When CsMnBr3 (P63/mmc) is calculated with MS2 (remark: in its own antiferromagnetic order), the net moment is 0.00 μB/atom.
We ran B3LYP on trirutile-type NiO₆Ta₂ (remark: in its own antiferromagnetic order) and found that its net moment is 0.00 μB/atom.
We ran LAK on C15 LaRu₂ and found that its spin moment of La is 0.26 μB and its spin moment of Ru is 1.39 μB.
In the lab, Ag3CuS2 (I41/amd) shows a band gap of 1.05 eV (jalpaite, 298 K, direct). We ran an optimally tuned hybrid with spin-orbit coupling on jalpaite (Ag₃CuS₂) (with r2SCAN cell and atomic positions) and found that its computed band gap is 0.95 eV.
Experimentally, GeS2 (phase not stated) has a cohesive energy of 3.63 eV per atom (heats of formation). When β-GeS2 (P21/c) is calculated with r2SCAN, the cohesive energy is 3.64 eV per atom.
Measurements on FeGdO3 (Pnma) find a volume of 11.50 Å³/atom (diffraction). When FeGdO₃ (Pnma, #62) is calculated with PBE, the volume is 11.7 Å³/atom.
Measurements on CsHoZnTe3 (Cmcm) find a band gap of 2.12 eV (approximate value). We ran B3LYP on CsHoZnTe3 (Cmcm) (on the r2SCAN+rVV10 structure) (remark: 4f levels left out) and found that its computed band gap is 2.50 eV.
When AgK2S4V (Fddd) is measured, a = 5.807, b = 12.939, c = 22.296 Å (diffraction, on the paper's own axes). We ran LAK on AgK₂S₄V (Fddd, #70) and found that its lattice constant a is 5.943 Å, its lattice constant b is 13.054 Å and its lattice constant c is 22.008 Å.
We ran r2SCAN0 on zircon-type HoO₄P and found that its elastic constant C33 is 412 GPa, its elastic constant C44 is 85.0 GPa and its elastic constant C66 is 19.9 GPa.
In the lab, CuAl2O4 (Fd-3m) shows a = 8.079 Å (X-ray diffraction). When CuAl2O4 (Fd-3m) is calculated with revPBE+D3, the lattice constant a is 8.104 Å.
Measurements on NiWO4 (P2/c) find a band gap of 2.97 eV (wolframite). We ran CAM-B3LYP on NiWO4 (P2/c) (on the r2SCAN+U structure) and found that its computed band gap is 7.03 eV.
Measurements on FeLaO3 (Pnma) find a = 5.56, b = 7.85, c = 5.56 Å (orthorhombic perovskite, 300 K, Pnma setting, neutron powder diffraction, on the paper's own axes). We ran optB88-vdW on FeLaO₃ perovskite (Pnma, #62) and found that its lattice constant a is 5.463 Å, its lattice constant b is 7.729 Å and its lattice constant c is 5.500 Å.
We ran BEEF-vdW on filled skutterudite LaOs₄Sb₁₂ and found that its volume is 25.1 Å³/atom.
We ran HSE06, corrected for spin-orbit coupling on Ba₃O₉Sb₂Zn (P6₃/mmc, #194) and found that its energy of formation is -2.13 eV/atom.
When C₂SiTi₃ MAX phase is calculated with rVV10, the net moment is 0.00 μB/atom.
Experiment gives CsHgSe3Y (Cmcm) a band gap of 2.54 eV (single crystal, (001) face, single-crystal optical absorption). We ran RPBE on CsHgSe₃Y (Cmcm, #63) and found that its computed band gap is 1.47 eV.
When FeO3Ti (R-3) is measured, a = 5.087, c = 14.085 Å (ilmenite, synthetic, X-ray diffraction). We ran PBE+D3 on ilmenite FeO₃Ti and found that its lattice constant a is 5.054 Å and its lattice constant c is 13.954 Å.
When cubic F₃KMn is calculated with vdW-DF2 (remark: in its own antiferromagnetic order), the net moment is 0.00 μB/atom.
Measurements on CuS2Sb (Pnma) find a = 6.021, b = 3.802, c = 14.501 Å (orthorhombic chalcostibite, powder XRD, on the paper's own axes). We ran PBEsol on chalcostibite CuS₂Sb and found that its lattice constant a is 6.011 Å, its lattice constant b is 3.763 Å and its lattice constant c is 14.143 Å.
When blue gold (AuIn₂) is calculated with HSE06, the elastic constant C33 is 87.4 GPa, the elastic constant C44 is 25.1 GPa and the elastic constant C66 is 25.1 GPa.
In experiments on Cd2GeO4 (Pnma), the band gap is 3.15 eV (indirect). When olivine-type Cd2GeO4 (Pnma) (on the r2SCAN structure) is calculated with DD-RSH-CAM with spin-orbit coupling, the computed band gap is 4.29 eV.
When B₁₂Zr (Fm-3m, #225) is calculated with BLYP, the energy of formation is -0.21 eV/atom.
Experimentally, MoO3 (Pnma) has a volume of 12.69 Å³/atom (diffraction). We ran PBE+U on molybdite (MoO₃) (remark: it relaxed far from the starting structure) and found that its volume is 15.2 Å³/atom.
Experimentally, BiI3 (R-3) has a = 7.498, c = 20.68 Å (BiI3 type, rhombohedral, hexagonal axes). We ran OFR2 on rhombohedral BiI3 (R-3) and found that its lattice constant a is 7.547 Å and its lattice constant c is 20.925 Å.
When calcite-type BFeO₃ (R-3c, #167) is calculated with HSE06+D3 (remark: D3 may have made this false; the highest of several in any direction), the LO phonon at Γ is 1405 cm⁻¹.
In experiments on CuRh2S4 (Fd-3m), the volume is 16.76 Å³/atom (diffraction). When thiospinel CuRh₂S₄ is calculated with r2SCAN+D3, the volume is 16.6 Å³/atom.
We ran revPBE+D3 on B₄Tb (P4/mbm, #127) and found that its energy of formation is -0.65 eV/atom.
Measurements on CuF2 (P21/c) find a = 3.302, b = 4.56, c = 5.352 Å (295 K, powder X-ray diffraction, on the paper's own axes). We ran HSEsol on monoclinic CuF₂ and found that its lattice constant a is 3.303 Å, its lattice constant b is 4.507 Å, its lattice constant c is 5.281 Å and its cell angle β is 120.64 degrees.
In experiments on Hg3Se4Tl2 (C2/c), the optical gap is 1.57 eV (at an unstated temperature). We ran HSE06+D3 on Hg₃Se₄Tl₂ (C2/c, #15) and found that its computed band gap is 1.62 eV.
Experiment gives K2Se6Sn2Zn (P4/ncc) a = 8.151, c = 19.57 Å (293 K, diffraction). We ran vdW-DF3-opt2 on K₂Se₆Sn₂Zn (P4/ncc, #130) and found that its lattice constant a is 8.123 Å and its lattice constant c is 19.646 Å.
As measured, Cl2Sr (Fm-3m) has a C44 of 9.72 GPa (195 K, ultrasonic pulse echo). When fluorite-type Cl₂Sr is calculated with revPBE, the elastic constant C33 is 60.8 GPa, the elastic constant C44 is 6.8 GPa and the elastic constant C66 is 6.8 GPa.
When CaPtO3 (Cmcm) is calculated with vdW-DF3-opt2, the energy of formation is -1.80 eV/atom.